MACE-MPA-0+D3(BJ) (machine-learned potential) run on tetragonal InSc2YN4 (space group I-4m2, tetragonal), +1% equibiaxial strain in (001) finished: mean atomic volume = 12.6 A^3/atom
rSCAN run on tetragonal As2O3 (space group P42/mcm, tetragonal) finished: theoretical bandgap energy = 0.00 eV; vs experiment: As2O3 (phase not stated): band gap 4.0 eV (approximate value)
hybrid DFT (HSE06) run on cubic perovskite PbSnO3 (space group Pm-3m), started as Pm-3m finished: theoretical bandgap energy = 2.69 eV; vs experiment: PbSnO3 (Fd-3m): band gap 2.8 eV (powder, UV-vis diffuse reflectance)
PET-MAD-S 1.6 (machine-learned potential) run on W4MoN5 (space group Cm) (remark: without LO-TO splitting) finished: top zone-centre optical mode = 562 cm-1
DFT (PBEsol) run on cubic SnPd2Li (space group Fm-3m, cubic) (remark: without LO-TO splitting) finished: top zone-centre optical mode = 360 cm-1
HSE03 run on rhombohedral SbVC2 (space group R3m, rhombohedral) finished: theoretical bandgap energy = 0.19 eV
DFT (PBE) run on zinc-blende GaSb (space group F-43m, cubic), +2% biaxial strain parallel to (001), zero out-of-plane strain finished: E_strained − E_unstrained = 6.871 meV/atom, average in-plane stress (σ_xx + σ_yy)/2 (tensile > 0) = 1.869 GPa
DFT (PBEsol) run on orthorhombic Ru3PbO8 (space group Cmmm, orthorhombic) finished: electronic density of states near the Fermi level (within about 0.4 eV) = 0.583 states/eV per atom